Simulation summary

Crystal, Symmetry, System, experiment, Method, Formation energy per atom [eV per atom]
FeS, Pnma, -, "FeS (α, P-62c): formation enthalpy = -100 kJ/mol, or -0.5182 eV/atom (298 K)", r2SCAN+rVV10, -0.5
CoScZrO₅, P2₁/c, -, -, r2SCAN+U, -3.0
CaTi2VN4, P2/c, -, -, r2SCAN, -1.6
Y₂AgNiO₅, C2/m, -, -, r2SCAN+U, -2.4
CaSn2Se4F2, P-3m1, -, -, r2SCAN, -1.6
LiTiO₂, C2/m, -, -, PBEsol, -2.7
LiCrTc₂O₆, R3, -, -, r2SCAN+U, -2.0
IrP₂O₅, Cm, -, -, r2SCAN+rVV10, -1.8
NiBe₃O, P4̄m2, -, -, r2SCAN, -1.3
NbO2, P21/c, -, "NbO2 (I41/a): formation enthalpy = -796 kJ/mol (298 K, thermochemical tables)", r2SCAN, -2.7
Cr₂Si, P4₂/mmc, -, -, r2SCAN+rVV10, -0.1
NaLi₂TlCd₄Co₂S₈, P3̄m1, -, -, r2SCAN, -0.8
Ti₂AuZnSb₃, Cm, -, -, r2SCAN, -0.4
Ca2YP, P4mm, -, -, r2SCAN, -0.8
ZrNbMoN5, C2/m, no spin, -, r2SCAN, -0.8
YMo2N5, P-1, -, -, r2SCAN, -0.8
Ac₂SiO₅, P2₁/c, -, -, r2SCAN, -3.6
Sc₂HPO, P3m1, -, -, r2SCAN+D4, -2.1
MoNi₂ZnP₃, P2₁/m, -, -, r2SCAN+rVV10, -0.5
Pd₂Au₂MoTe₅, P1̄, -, -, r2SCAN+rVV10, -0.2
GaSnNO₄, Pmn2₁, -, -, r2SCAN+rVV10, -1.6
Ra4AcThMo2O12, Pm, -, -, HSE06, -2.8
CuSn₂O₃, Pm, -, -, r2SCAN+rVV10, -1.4
MgSnSe, R-3m, -, -, r2SCAN+rVV10, -0.7